{"formula": "InIrNb(10-10) surface", "sg": "P-62m", "case": "13.3 Å film", "xc": "HSE06 hybrid DFT", "average DOS within approximately ±0.2 eV of the Fermi level [states/eV per atom]": 0.380}
{"formula": "PtCaP(1 1 0) surface", "sg": "Pmc2₁", "case": "7.7 Å film", "xc": "r2SCAN meta-GGA", "electron affinity (EA) [eV]": 3.27}
{"formula": "MoCuO₄-III", "sg": "P-1", "case": "lithium on the molybdenum site, 1 in 4", "xc": "r2SCAN meta-GGA", "remark": "not the ground state", "substitution energy [eV]": 8.28}
{"formula": "TeO₃", "sg": "P6₃22", "case": "tantalum on the tellurium site, 1 in 12", "xc": "mBEEF", "total spin moment per cell [μ_B]": 0.999, "maximum site-projected spin moment [μ_B]": 0.087}
{"formula": "In₂Cd₂O₅(11-20) surface", "sg": "R3m", "case": "5.3 Å film", "xc": "vdW-DF2", "ionisation energy [eV]": 5.87}
{"formula": "Cd₂Cs₂SPo₂", "sg": "C2/m", "case": "neutral sulfur self-interstitial, 28-atom cell, from the pure elements", "xc": "PBEsol+D3(BJ)", "remark": "doubtful: it includes the strain energy of another functional's geometry", "E_form [eV]": 0.45}
{"formula": "NiPt₂Fe", "sg": "P4/mmm", "case": "cadmium on the nickel site, 1 in 8", "xc": "r2SCAN meta-GGA", "substitution energy [eV]": 0.54}
{"formula": "Rh₃YP(1 0 0) surface", "sg": "I4mm", "case": "7.9 Å film", "xc": "DFT (PBEsol)", "surface energy γ [J/m2]": 1.90}
{"formula": "Sn₃TiS₆Se₂", "sg": "R-3m", "case": "chlorine on the selenium site, 1 in 4", "xc": "DFT (PBEsol)", "substitution energy [eV]": -0.99}
{"formula": "MoVAs₄", "sg": "Cm", "case": "tin on the arsenic site (next to 3 As, 2 Mo and 1 V), 1 in 24", "xc": "HSE06 hybrid DFT", "substitution energy [eV]": 0.85}
{"formula": "RhRuZrHf(1 1 0) surface", "sg": "F-43m", "case": "4.6 Å film", "xc": "r2SCAN meta-GGA", "avg. NN distance r_NN [Å]": 2.639, "slab thickness d between the centres of the outermost atoms [Å]": 2.351, "shortest interatomic contact [Å]": 2.631}
{"formula": "GaCuSr₂", "sg": "R3m", "case": "calcium on the strontium site (site 1 of 2), 1 in 14", "xc": "HSE06 hybrid DFT", "average DOS within approximately ±0.4 eV of the Fermi level [states/eV per atom]": 0.628}
{"formula": "Pd₅Ir₂Zn", "sg": "Imma", "xc": "PET-MAD-S 1.6 (machine-learned potential)", "atomic volume [A^3/atom]": 14.4}
{"formula": "Ga₄InAs₅", "sg": "Cm", "case": "selenium on the arsenic site (site 4 of 5), 1 in 15", "lab value": "Ga0.8In0.2As (alloy, F-43m): band gap = 1.13 eV (film, 300 K, direct, epitaxial single crystal on (100) GaAs, n = 1e17 to 1e18 cm-3, electroreflectance)", "xc": "HSE06 hybrid DFT", "calculated maximum gap around the Fermi energy [eV]": 0.849, "calculated energy gap between occupied and unoccupied states [eV]": 0.000}
{"formula": "HgCd₃MgTe₅", "sg": "Cm", "xc": "WC", "calculated bandgap energy [eV]": 0.48}
{"formula": "AlInO3", "sg": "C2/m", "xc": "r2SCAN meta-GGA", "effective mass of electrons [m_0]": 0.31}
{"formula": "CsLaTe2", "sg": "P63/mmc", "xc": "r²SCAN+D4", "calculated maximum gap around the Fermi energy [eV]": 2.024, "calculated energy gap between occupied and unoccupied states [eV]": 2.024}
{"formula": "Ni2PTe2", "sg": "P63/mmc", "xc": "PBEsol+DMFT", "largest long-lived d-shell local moment in the paramagnetic state [μ_B]": 0.044, "largest instantaneous d-shell moment m_inst [μ_B]": 1.014, "mass enhancement m*/m": 1.136}
{"formula": "Pd3Se", "sg": "Cmcm", "xc": "BLYP", "calculated bandgap energy [eV]": 0.00}
{"formula": "ZrHf₃N₄", "sg": "P-6m2", "xc": "BEEF-vdW", "average DOS within approximately ±0.4 eV of the Fermi level [states/eV per atom]": 0.251}
{"formula": "TiSe", "sg": "Pnma", "lab value": "a = 6.462, b = 3.494, c = 6.222 Å (X-ray diffraction, on the paper's own axes)", "xc": "r2SCAN meta-GGA", "unit-cell parameter a [Å]": 6.457, "b-axis length [Å]": 3.480, "unit cell dimension c [Å]": 6.238, "mass density [g/cm³]": 6.010, "avg. NN distance r_NN [Å]": 2.531, "shortest interatomic contact [Å]": 2.531}
{"formula": "Ga₂AlIn₂P₃S₃", "sg": "Pmm2", "xc": "DFT (PBEsol)", "B_0 [GPa]": 47}
{"formula": "GdTe₂(1 0 0) surface", "sg": "P4/nmm", "case": "8.8 Å film", "xc": "HSE06 hybrid DFT", "magnetic moment per atom [μB/atom]": 2.33}
{"formula": "V₂FeBaNa₂O₈", "sg": "P-3m1", "xc": "MGGAC", "magnetic moment per atom [μB/atom]": 0.29}
{"formula": "CdZn3Se2Te2", "sg": "P3m1", "case": "Sb substituting for Te (next to 3 Cd and 1 Zn), 12.5% Sb", "xc": "r2SCAN meta-GGA", "remark": "doubtful: the moment doesn't fit the electron count, so bands are partly filled on this k-mesh", "total spin moment per cell [μ_B]": 0.556, "maximum site-projected spin moment [μ_B]": 0.146}
{"formula": "FeCo₂Si", "sg": "Fm-3m", "case": "germanium on the silicon site, 1 in 8", "xc": "DFT-LDA", "average DOS within approximately ±0.4 eV of the Fermi level [states/eV per atom]": 1.265, "spin polarization near the Fermi level [%]": -65.58, "total spin moment per cell [μ_B]": 39.56, "maximum site-projected spin moment [μ_B]": 2.588}
{"formula": "paramontroseite VO₂", "lab value": "volume = 11.21 Å³/atom (diffraction)", "xc": "SevenNet-l3i5 (machine-learned potential)", "atomic volume [A^3/atom]": 11.4}
{"formula": "Al₂Ga₃P₅(1 0 0) surface", "sg": "C2", "case": "17.2 Å film", "xc": "HISS", "remark": "doubtful: it includes the strain energy of another functional's geometry", "surface energy γ [J/m2]": 1.58}
{"formula": "Al₄Ti₂Hf(1 0 1) surface", "sg": "I4/mmm", "case": "16.6 Å film", "xc": "HSE06 hybrid DFT", "calculated bandgap energy [eV]": 0.00}
{"formula": "Ni₄CoFe₅(1 1 0) surface", "sg": "P4/mmm", "case": "7.0 Å film", "xc": "HSE12s", "remark": "doubtful: the run may have ended in a false, metastable or unconverged electronic or spin state", "work function [eV]": 4.14}
{"formula": "Ga₅HfMg₂", "sg": "P-1", "case": "neutral gallium self-interstitial, 32-atom cell, from the pure elements", "xc": "OFR2", "remark": "doubtful: it includes the strain energy of another functional's geometry", "E_form [eV]": 1.09}
{"formula": "Pt₂TaS₂Se₄", "sg": "Cm", "case": "neutral vacancy on the platinum sublattice (next to 1 S and 5 Se), 27-atom cell", "xc": "r2SCAN meta-GGA", "average DOS within approximately ±0.4 eV of the Fermi level [states/eV per atom]": 0.288}